First-principles data

formula	space group	case	functional	remark	result	experimental value
NbBSi₂	R3m	+1.5% biaxial strain in the (0001) plane	PBEsol	-	lattice constant a 3.166 Å; lattice constant c 19.21 Å; density 4.777 g/cm³; mean distance to the nearest neighbour 2.298 Å; shortest distance from Nb to its first shell of neighbours 2.308 Å; longest distance from Nb to its first shell of neighbours 2.720 Å	-
Ga2PBr	R3m	-	rev-vdW-DF2	-	calculated band gap 1.24 eV	-
B4N3P	P-6m2	-	r²SCAN+D3(BJ)	doubtful: the gap is so narrow that the bands may be inverted	hole mass (harmonic mean over directions) 0.040 m_e	-
cubic barium titanium oxide	Pm-3m	-	vdW-DF-cx	-	calculated band gap 1.78 eV	band gap = 3.41 eV (thermal gap from high-temperature equilibrium conductivity (above 600 C), conductivity minimum vs PO2)
Co2PdNiGe4	Pm	+1.5% biaxial strain in the (001) plane	PBE	-	volume 14.4 Å³ per atom	-
TiRu₃Al₆	Amm2	-	r²SCAN+rVV10	doubtful: it includes the strain energy of another functional's geometry	formation energy -0.60 eV per atom	-
KLiNb₂O₆	R3m	-	r2SCAN	-	lattice constant a 5.759 Å; density 3.500 g/cm³; mean distance to the nearest neighbour 1.926 Å; shortest distance from O to its first shell of neighbours 1.797 Å; longest distance from O to its first shell of neighbours 1.825 Å	-
Ta2NbMoSe8	P3m1	-	LDA	doubtful	density of states within about 0.4 eV of the Fermi level 0.524 states/eV per atom	-
InGa₂AlO₆	Cm	-	LDA	-	electron effective mass 0.24 electron masses	-
In₃P₂As	P3m1	-	PBE	-	volume 27.7 Å³ per atom	-
Zr3Se2S4	P-1	+1% biaxial strain in the (001) plane	GW (G₀W₀@PBE)	-	calculated smallest direct gap 1.991 eV	-
HfW₅N₆	C2/m	-	PET-OMat-S (machine-learned potential)	-	lowest optical phonon at the zone centre (negative if imaginary) -263.2 cm⁻¹	-
GeSi₂	P-3m1	-2% biaxial strain in the (0001) plane	GFN1-xTB (tight binding)	doubtful: the gap is so narrow that the bands may be inverted	electron effective mass 0.32 electron masses	-
W₂Se₃S	-	two-dimensional crystal	r2SCAN	-	ionization energy 5.43 eV	-
GaNbO4	C2/m	-0.75% biaxial strain in the (010) plane	PBEsol	-	lattice constant a 12.44 Å; lattice constant b 3.812 Å; lattice constant c 6.563 Å; density 5.083 g/cm³; mean distance to the nearest neighbour 1.881 Å; shortest distance from O to its first shell of neighbours 1.794 Å	GaNbO4 (C2/m): a = 12.66, b = 3.792, c = 6.615 Å (diffraction, on the paper's own axes)
marcasite-type osmium diphosphide	-	+1% uniaxial strain along [100]	LDA	-	energy relative to the unstrained cell 1.594 meV/atom; uniaxial stress, positive in tension 3.576 GPa	-